[revTPSS] CaO: elastic constant C33 = 221 GPa, elastic constant C44 = 76.1 GPa, elastic constant C66 = 76.1 GPa [observed: C44 = 81 GPa (single crystal, single-crystal ultrasonics)]